{"compound": "hexagonal GaN", "method": "PET-MAD-S 1.6 (machine-learned potential)", "volume per atom [Å3/atom]": 11.4, "experiment": "volume = 11.52 Å³/atom (diffraction)"}
{"compound": "AgCuCd", "space_group": "Imma", "method": "DFT (PBEsol)", "volume per atom [Å3/atom]": 16.4}
{"compound": "NiCu", "space_group": "P-6m2", "method": "DFT (PBEsol)", "volume per atom [Å3/atom]": 10.8}
{"compound": "cubic Mg3As2P4", "space_group": "P-43m", "method": "DFT (LDA)", "volume per atom [Å3/atom]": 21.8}
{"compound": "rhombohedral WTe2", "space_group": "R3m", "method": "rev-vdW-DF2", "volume per atom [Å3/atom]": 25.7}
{"compound": "AuCuSn8", "space_group": "C222", "method": "DFT (PBEsol)", "volume per atom [Å3/atom]": 24.1}
{"compound": "tetragonal HfSnS4", "space_group": "I41/a", "method": "SevenNet-l3i5 (machine-learned potential)", "volume per atom [Å3/atom]": 21.4}
{"compound": "monoclinic ordered In0.8Ga0.2Sb", "space_group": "Cm", "method": "PET-MAD-S 1.6 (machine-learned potential)", "volume per atom [Å3/atom]": 33.7}
{"compound": "orthorhombic PtPd2Ni3Si3", "space_group": "Amm2", "method": "DFT (PBE)", "volume per atom [Å3/atom]": 12.8}
{"compound": "Al4MgZnO8", "space_group": "F-43m", "method": "DFT (PBE)", "volume per atom [Å3/atom]": 9.7}
{"compound": "B2 CoAl", "space_group": "Pm-3m", "method": "DFT (LDA)", "volume per atom [Å3/atom]": 10.9}
{"compound": "hexagonal ordered Mg0.5Zn0.5Se", "space_group": "P63mc", "method": "CHGNet 0.3.0 (machine-learned potential)", "volume per atom [Å3/atom]": 25.5}
{"compound": "Si3C2Sn", "space_group": "P3m1", "method": "DFT (r2SCAN)", "volume per atom [Å3/atom]": 15.8}
{"compound": "orthorhombic BiSbS2I2", "space_group": "Pmc21", "method": "PBE+D3(BJ)", "volume per atom [Å3/atom]": 29.2}
{"compound": "tetragonal ordered Hf0.5Zr0.5N", "space_group": "I41/amd", "method": "DFT (PBE)", "volume per atom [Å3/atom]": 11.9}
{"compound": "triclinic ordered Cd0.6Hg0.2Zn0.2Te", "space_group": "P1", "method": "PET-OMAD-S (machine-learned potential)", "volume per atom [Å3/atom]": 33.0}
{"compound": "Al6PAs5", "space_group": "Pm", "method": "DFT (r2SCAN)", "volume per atom [Å3/atom]": 22.4}
{"compound": "cubic MnGe", "space_group": "P213", "method": "DFT (PBEsol)", "volume per atom [Å3/atom]": 12.9}
{"compound": "InGaAsSb", "space_group": "Pmm2", "method": "SevenNet-l3i5+D3(BJ) (machine-learned potential)", "volume per atom [Å3/atom]": 28.6}
{"compound": "cubic perovskite CsHgF3", "space_group": "Pm-3m", "method": "SevenNet-l3i5 (machine-learned potential)", "volume per atom [Å3/atom]": 20.3, "experiment": "volume = 19.09 Å³/atom (diffraction)"}
{"compound": "trigonal Li2SnF6", "space_group": "P-31m", "method": "PET-MAD-S 1.6 (machine-learned potential)", "volume per atom [Å3/atom]": 10.6}
{"compound": "monoclinic Nb3MoS3Se2Te3", "space_group": "Pm", "method": "rev-vdW-DF2", "volume per atom [Å3/atom]": 23.0}
{"compound": "orthorhombic CoNiGeSi", "space_group": "Pmc21", "method": "MACE-MPA-0 (machine-learned potential)", "volume per atom [Å3/atom]": 12.6}
{"compound": "galena (PbS)", "space_group": "Fm-3m", "method": "revTPSS", "volume per atom [Å3/atom]": 26.4, "experiment": "volume = 26.06 Å³/atom (250 K, diffraction)"}